DFT results

formula, space group, system, method, remark, result, expt.
ordered AlSb0.5As0.5, #31, "SL with (m, n) = (2, 2)", PBE, -, average distance between As and its 4 nearest neighbours 2.511 Å, -
ordered Mo0.5W0.5O3, #225, "SL with (m, n) = (1, 1)", PET-OMAD-S (machine-learned potential), -, polycrystalline shear modulus in the Voigt-Reuss-Hill approximation 118.5 GPa; Young's modulus (Voigt–Reuss–Hill average) 302.2 GPa; isotropic Poisson ratio (VRH) 0.275; polycrystalline longitudinal elastic wave velocity vl 8.190 km/s; transverse sound velocity vt of the polycrystalline aggregate 4.564 km/s; ΘD (elastic) 632.2 K, -
A15 Nb3In, -, -, LDA, -, calculated energy band gap 0.00 eV, "band gap = 0 eV (a metal, no gap)"
SnBiSbTe4, -, "two-dimensional (2D) nanosheet, bilayer, 180° twist, Te above subsurface Te", HSEsol, doubtful, conduction band minimum below the vacuum level 4.45 eV, -
SrSeS, #65, "SL with (m, n) = (1, 1)", r2SCAN, -, heat of formation -1.49 eV/atom, -
Ag5CuInSn, #25, "SL with (m, n) = (1, 1)", rSCAN, -, calculated energy band gap 0.00 eV, -
PbHgTe2, -, "two-dimensional (2D) nanosheet, bilayer, 0° twist, Te atop Te", r²SCAN+rVV10, doubtful, VBM depth below vacuum 5.31 eV, -
LiScSeS, #187, "SL with (m, n) = (1, 1)", PBEsol, -, density ρ 3.118 g/cm³; average nearest-neighbor distance 2.530 Å; a-axis lattice constant 4.382 Å; lattice parameter c 5.219 Å; average distance between S and its 5 nearest neighbours 2.562 Å; average distance between Se and its 5 nearest neighbours 2.562 Å, -
SnZnSe2, -, "two-dimensional (2D) nanosheet, parallel-stacked bilayer, Se on top of Zn", PBE+D3, doubtful, VBM depth below vacuum 6.18 eV, -
ordered Hf0.5Ti0.5PdCdZn, #25, "SL with (m, n) = (1, 1)", PET-MAD-S 1.6 (machine-learned potential), doubtful, polycrystalline shear modulus in the Voigt-Reuss-Hill approximation 33.38 GPa; Young's modulus (Voigt–Reuss–Hill average) 91.21 GPa; isotropic Poisson ratio (VRH) 0.366; polycrystalline longitudinal elastic wave velocity vl 4.031 km/s; transverse sound velocity vt of the polycrystalline aggregate 1.852 km/s; ΘD (elastic) 241.8 K, -
iron monoboride, #62, -, AM05, -, DOS near EF (about ±0.4 eV) 0.797 states/eV per atom; spin polarization near the Fermi level -65.47 %; largest single-site spin moment (m_max) 1.171 μB, "ordered moment = 1.1 μB (for Fe, 4 K, magnetisation)"
HfSeTe, -, "two-dimensional (2D) nanosheet, double layer, interlayer rotation 180°, Te–Te eclipsed across the interface", PBE+rVV10L, -, DOS near EF (about ±0.2 eV) 0.228 states/eV per atom, -
Sb2Se2Te, -, "sheet, two layers, turned 180°, Se over Te", r²SCAN+D3(BJ), -, conduction band minimum below the vacuum level 4.59 eV, -
ordered Al0.5Ga0.5P0.5As0.5, #115, "SL with (m, n) = (2, 2)", HSE06@PBE, -, calculated energy band gap 1.84 eV, -
ordered Mo0.25W0.75, #166, -, EAM (force field), -, atomic volume 15.9 A^3/atom, -
ScInGa2O6, #187, "SL with (m, n) = (2, 2)", LDA, -, density ρ 5.977 g/cm³; average nearest-neighbor distance 1.962 Å; a-axis lattice constant 3.282 Å; lattice parameter c 23.55 Å; average distance between In and its 6 nearest neighbours 2.168 Å; average distance between Sc and its 6 nearest neighbours 2.123 Å, -
L12 Ni3Pt, Pm-3m, -, SCAN, -, magnetization M 0.74 Bohr magnetons per atom, "saturation moment per atom = 0.38 μB (Cu3Au type (L1_2), ordered, annealed, ordered; extrapolated to 0 K)"
TiNiCo2Si2, #14, "SL with (m, n) = (2, 2)", PBEsol, -, density ρ 6.577 g/cm³; average nearest-neighbor distance 2.299 Å; a-axis lattice constant 7.168 Å; unit cell dimension b 6.764 Å; lattice parameter c 5.845 Å; angle between the a and c axes of the conventional cell 90.21 degrees, -
Au2CuPdIn3Sn, Pm, 2 + 2 superlattice, r²SCAN+SOC, -, calculated energy band gap 0.00 eV, -
WSSe, -, "two-dimensional (2D) nanosheet, bilayer, 0° twist, Se at the hollow site", vdW-DF, doubtful, VBM depth below vacuum 5.92 eV, -
Pt3Sb, #139, -, PBEsol, -, DOS near EF (about ±0.4 eV) 0.329 states/eV per atom, -
Ga2Al2SiCO2, P3m1, 1 + 1 superlattice, PBEsol, -, calculated energy band gap 0.00 eV, -
ordered Hf0.25Ti0.25Zr0.5N, #25, "SL with (m, n) = (2, 2)", PBE, -, heat of formation -1.73 eV/atom, -
MgCdSi2As4, I-4, -, PBEsol, -, atomic volume 23.5 A^3/atom, -